DFT results

r²SCAN predicts that NbCu3Al [Cmcm] has a heat of formation of -0.09 eV per atom.
LDA predicts that KAuS2 [Cmcm] (remark: doubtful: it includes the strain energy of another functional's geometry) has a heat of formation of -0.60 eV per atom.
optPBE-vdW predicts that InScSe2 [P4/mmm] has a heat of formation of -0.97 eV per atom.
GAM predicts that Zr3ScPt4Pd8 [I4/mmm] has a heat of formation of -0.79 eV per atom.
r²SCAN predicts that Ti3Ag3Au [Amm2] (remark: doubtful: it includes the strain energy of another functional's geometry) has a heat of formation of -0.13 eV per atom.
In experiments on BaTiO3 (P4mm), the formation enthalpy is -1660 kJ/mol (298 K, Barin's thermochemical tables). RPA@r2SCAN predicts that tetragonal BaTiO3 [P4mm] (remark: doubtful: it includes the strain energy of another functional's geometry) has a heat of formation of -3.36 eV per atom.
r²SCAN gives WTaCo8Al2 [P3m1] (remark: doubtful) a heat of formation of -0.11 eV per atom.
HSE06 predicts that Rh2CuAl4 [I4/mmm] has a heat of formation of -0.53 eV per atom.
r2SCAN+D3(BJ) predicts that SiSeS [Pm] has a heat of formation of -0.65 eV per atom.
r²SCAN predicts that K2Te5 [C2/m] has a heat of formation of -0.63 eV per atom.
PBEsol gives Ti3TaC3 [Cmcm] a heat of formation of -0.82 eV per atom.
revTPSS predicts that CaCu2Sn2 [P4/nmm] (remark: doubtful: it includes the strain energy of another functional's geometry) has a heat of formation of -0.31 eV per atom.
SevenNet-0 (machine-learned potential) predicts that FeMn2Si2 [Immm] (remark: doubtful: it relaxed to a cell whose proportions differ from the given one's by over 8%) has a heat of formation of -0.31 eV per atom.
PBEsol predicts that WFe2Ni5 [I4/mmm] has a heat of formation of 0.01 eV per atom.
PBEsol gives La2AsTe [Cmme] a heat of formation of -1.60 eV per atom.
When NbS2 (phase not stated) is measured, the formation enthalpy is -356 kJ/mol (298.15 K). MACE-MPA-0 (machine-learned potential) predicts that 2H-NbS2 [P63/mmc] (started as trigonal prismatic (2H)) (remark: doubtful: it includes the strain energy of another functional's geometry) has a heat of formation of -1.01 eV per atom.